First-principles data

At the HSE06 level, cubic HfAuGa (space group F-43m) shows a volume of 20 Å³ per atom.
According to r2SCAN, hexagonal HfZrTi$_4$ (space group P6/mmm) has a volume of 19 Å³ per atom.
At the r2SCAN level, ZnBe2N2 (space group I-4m2) shows a volume of 9 Å³ per atom.
According to r2SCAN+U, monoclinic VO(AsO$_4$) (space group Cc) has a volume of 12 Å³ per atom. Measurements on VO(AsO4) (P21/c) find a volume of 11.92 Å³/atom (298 K, diffraction).
According to r2SCAN, trigonal NaLiBe$_2$As$_2$ (space group P-3m1) has a volume of 17 Å³ per atom.
According to r2SCAN, KMgAlF6 (space group P4mm) has a volume of 13 Å³ per atom.
At the r2SCAN level, orthorhombic CsRbO (space group Imma) shows a volume of 33 Å³ per atom.
At the r2SCAN level, tetragonal GdCr$_2$Ge$_2$ (space group I4/mmm) shows a volume of 18 Å³ per atom.
At the HSE06 level, RbNaO (space group P4/nmm) shows a volume of 18 Å³ per atom.
At the r2SCAN+rVV10 level, monoclinic RbScInSe$_3$ (space group C2/m) shows a volume of 30 Å³ per atom.
According to r2SCAN+rVV10, orthorhombic Ac$_4$C$_2$Cl$_5$ (space group Immm) has a volume of 27 Å³ per atom.
At the r2SCAN level, tetragonal NaBaW$_2$O$_6$ (space group P4/mmm) shows a volume of 12 Å³ per atom.
At the r2SCAN level, LiCuO2 (space group P63mc) shows a volume of 9 Å³ per atom.
At the r2SCAN level, tetragonal CdGaAlTe$_4$ (space group I-4) shows a volume of 33 Å³ per atom.
According to rev-vdW-DF2, Sc3SbI6 (space group Cm) has a volume of 38 Å³ per atom.
According to r2SCAN, monoclinic La$_2$ReO$_5$N (space group Pc) has a volume of 15 Å³ per atom.
At the r2SCAN+rVV10 level, MnSO4 (space group Cmcm) shows a volume of 12 Å³ per atom. As measured, it has a volume of 12.09 Å³/atom (diffraction).
According to PBE, cubic Tl$_2$HfCl$_6$ (space group Fm-3m) has a volume of 30 Å³ per atom.
According to r2SCAN, monoclinic Mg$_2$TaWN$_5$ (space group Cm) has a volume of 11 Å³ per atom.
At the r2SCAN level, Na2Al3Ti2O9 (space group Cm) shows a volume of 12 Å³ per atom.
At the r2SCAN level, tetragonal Pt$_8$Si$_3$ (space group I4/mmm) shows a volume of 16 Å³ per atom.
At the r2SCAN+rVV10 level, triclinic Tl$_2$Hg$_3$S$_4$ (space group P1) shows a volume of 26 Å³ per atom. Measurements on Tl2Hg3S4 (C2/c) find a volume of 25.07 Å³/atom (293 K, diffraction).
According to r2SCAN+rVV10, CsCuAu2S2 (space group Cmcm) has a volume of 26 Å³ per atom.
According to r2SCAN+U+rVV10, triclinic Fe$_2$OBr$_4$ (space group P-1) has a volume of 28 Å³ per atom.
At the r2SCAN level, orthorhombic Fe$_2$VO$_4$ (space group Pmma) shows a volume of 11 Å³ per atom.
At the r2SCAN level, orthorhombic Mn$_3$Zn$_3$GeAs$_2$ (space group Amm2) shows a volume of 17 Å³ per atom.
At the r2SCAN level, CaFeAs (space group Pnma) shows a volume of 20 Å³ per atom.
At the r2SCAN+rVV10 level, monoclinic YC$_7$I$_2$ (space group C2/m) shows a volume of 17 Å³ per atom.
According to r2SCAN+U+rVV10, trigonal FeIrBr$_6$ (space group P-31c) has a volume of 27 Å³ per atom.
According to PBE, TlI-type TlCl (space group Cmcm) has a volume of 34 Å³ per atom. As measured, TlCl (Pm-3m) has a volume of 29.68 Å³/atom (diffraction).
At the r2SCAN+U level, RbMgVCl6 (space group P312) shows a volume of 29 Å³ per atom.
According to r2SCAN+rVV10, AgBeAsO4 (space group R-3m) has a volume of 13 Å³ per atom.